When tetragonal NiCu₂Hg in P4/mmm is calculated with PET-OMAD-S (machine-learned potential), the bulk modulus is 149 GPa.
We ran B3LYP on tetragonal B₂NP in P4̄m2 (+4.5% uniaxial strain along [001]) and found that its calculated band gap is 2.34 eV.
When zincblende ZnS (at 2.5 GPa) is calculated with PET-OMAD-S (machine-learned potential), the volume is 18.6 Å³ per atom. Experiment gives ZnS (F-43m) at ambient pressure a volume of 19.84 Å³/atom (diffraction).
When trigonal ordered Mg₀.₅Cd₀.₅Te in P3m1 is calculated with PET-OMAD-S (machine-learned potential), the bulk modulus is 38 GPa.
When Ni3Si in Pm-3m (-2.4% uniaxial strain along [110], other dimensions held) is calculated with GGA-PBE (remark: doubtful), the density of states within about 0.2 eV of the Fermi level is 0.460 states/eV per atom.
When calcite-type CdCO₃ is calculated with PET-OMAD-S (machine-learned potential), the volume is 11.4 Å³ per atom. In the lab, it shows a volume of 11.39 Å³/atom (diffraction).
When hexagonal GaN (+1.6% biaxial strain in the (11-20) plane, other dimensions held) is calculated with GFN1-xTB (tight binding), the energy relative to the unstrained cell is 4.717 meV/atom and the mean in-plane stress, positive in tension is 3.499 GPa.
When chalcopyrite NaPN₂ in I4̄2d (+1.5% biaxial strain in the (001) plane) is calculated with PET-OMAD-S (machine-learned potential), the energy relative to the unstrained cell is 2.966 meV/atom and the mean in-plane stress, positive in tension is 2.987 GPa.
We ran PW91 on cubic Ag in Fm3̄m and found that its density of states within about 0.4 eV of the Fermi level is 0.276 states/eV per atom.
We ran GGA-PBEsol on β-brass (ZnCu) and found that its density is 8.699 g/cm³, its mean distance to the nearest neighbour is 2.519 Å, its lattice constant a is 2.909 Å and its mean distance from the Zn site to its 8 nearest neighbours is 2.519 Å. Experiment gives it a density of 8.32 g/cm³ (zhanghengite, calculated from X-ray cell) and a = 2.951 Å (CsCl type (B2)).
We ran GGA-PBE on beta-SiC (+1% uniaxial strain along [001]) and found that its calculated smallest direct gap is 4.509 eV. Experimentally, unstrained SiC (cubic, F-43m) has a smallest direct gap of 6.0 eV (300 K).
We ran GGA-PBEsol on RuCu2 in I4/mmm and found that its energy of formation is 0.24 eV per atom.
We ran GGA-PBEsol on bcc Na (started as I-43d) and found that its bulk modulus is 8 GPa. Experiment gives it a bulk modulus of 6.6 GPa (bcc, single crystal, 300 K, adiabatic).
We ran GGA-PBEsol on cubic KTaO₃ in Pm3̄m (at 10 GPa) (remark: without LO-TO splitting) and found that its top optical phonon is 599 cm⁻¹. When KTaO3 (cubic perovskite, Pm-3m) at ambient pressure is measured, the highest zone-centre phonon is 838 cm⁻¹ (232 K, infrared reflectance).
When BAs in F-43m (on the lattice of BP) is calculated with PBE0, the calculated smallest direct gap is 5.157 eV. As measured, unstrained BAs (zinc blende, F-43m) has a smallest direct gap of 4.12 eV (300 K, spectroscopic ellipsometry).
We ran GGA-PBEsol on L12-ordered CuPt₃ and found that its longitudinal speed of sound in a polycrystal is 4.450 km/s, its transverse speed of sound in a polycrystal is 2.132 km/s and its elastic Debye temperature is 295.0 K.
We ran HSE06 hybrid DFT on rutile GeO₂ (-3.6% biaxial strain in the (001) plane) and found that its calculated band gap is 4.02 eV. Measurements on unstrained GeO2 (rutile, P42/mnm) find a band gap of 4.68 eV (10 K, optical absorption).
We ran DFT-LDA on cubic B₄PN₃ in P4̄3m and found that its hole mass (harmonic mean over directions) is 0.420 m_e and its energy of mixing from BP and BN in the F-43m structure is 487.7 meV/atom.
When rhombohedral RbO₃Cl in R3m is calculated with GGA-PBEsol (remark: without LO-TO splitting), the top optical phonon is 924 cm⁻¹.
When chalcopyrite-type ZnGeP₂ is calculated with GGA-PBEsol, the elastic Debye temperature is 426.5 K. When it is measured, the Debye temperature is 428 K (chalcopyrite, calorimetric, 0 K value, low-temperature specific heat).
We ran PET-OMat-S (machine-learned potential) on rhombohedral Ti₃Mo₃Al₂ in R32 and found that its bulk modulus is 149 GPa.
When rocksalt NaI is calculated with PBE+D3(BJ), the volume is 32.7 Å³ per atom. As measured, it has a volume of 33.90 Å³/atom (diffraction).
We ran DFT-LDA on rhombohedral AlBNAs in R3m and found that its lowest optical phonon at the zone centre (negative if imaginary) is 153.5 cm⁻¹.
We ran GGA-PBE on antifluorite K₂Se and found that its volume is 38.8 Å³ per atom. Measurements on K2Se (Fm-3m) find a volume of 37.69 Å³/atom (diffraction).